First-principles data

Within r²SCAN+rVV10, an ultrathin sheet of Bi2S3 (R-3m, No. 166) (2-layer-thick film) is found to have an electron affinity of 5.27 eV.
Within HSE06, the (010) surface of Pb5S4Te (C2/m) (4.3 Å film) is found to have an electron affinity of 2.98 eV.
The (111) surface of diamond-cubic Ge (Fd-3m) (6.7 Å film, hydrogen-capped) was studied in PBE, where its electron affinity equals 4.08 eV.
The (001) surface of scheelite-type HfSiO4 (I41/a) (7.9 Å film) was studied in PBE, where its electron affinity equals 2.86 eV.
Within HSE06@PBE, an ultrathin sheet of NbSeSBr2 (C2/m, No. 12) (1-layer) is found to have an electron affinity of 3.83 eV.
Within PBEsol, the (110) facet of sinoite (Si2N2O) (14.1 Å thick film) is found to have an electron affinity of 3.01 eV.
Within LDA, a sheet of Bi2Te3 (R-3m) (2 layers) is found to have an electron affinity of 4.73 eV. Experiment gives Bi2Te3 (R-3m) an electron affinity of 5.2 eV.
An ultrathin sheet of ordered GaTe0.5Se0.5 (R3m, No. 160) (2-layer-thick film) was studied in rVV10 (remark: doubtful), where its electron affinity equals 4.32 eV.
Within revPBE, the (100) facet of YAlO3 (Pnma, No. 62) (5.3 Å thick film) is found to have an electron affinity of 2.29 eV.
The (110) facet of sphalerite ZnSe (4.0 Å thick film) was studied in HSE06@PBE, where its electron affinity equals 3.06 eV. As measured, it has an electron affinity of 4.12 eV ((110) face, photoemission ionisation energy minus band gap).
Within PBEsol+D3(BJ), the (100) surface of InGa2PSb2 (I-4m2) (8.5 Å film) is found to have an electron affinity of 4.17 eV.
Within PBEsol, the (11-20) facet of PbZnS2 (R3m, No. 160) (7.8 Å thick film) is found to have an electron affinity of 3.52 eV.
Within HSE06@PBE, the (100) facet of ZnO (P42/mnm, No. 136) (5.6 Å thick film) is found to have an electron affinity of 3.85 eV. In the lab, ZnO (P63mc) shows an electron affinity of 4.2 eV (approximate value).
The (110) facet of ordered SrSe0.5S0.5 (P4/mmm, No. 123) (9.3 Å thick film) was studied in LDA, where its electron affinity equals 1.81 eV.
The (010) facet of ordered Sn0.5Ge0.5Te (Cm, No. 8) (4.3 Å thick film) was studied in HSE06, where its electron affinity equals 3.71 eV.
The (110) facet of zinc-blende SnC (hydrogen-terminated film, 8.9 Å thick) was studied in HSE06@PBE, where its electron affinity equals 2.43 eV.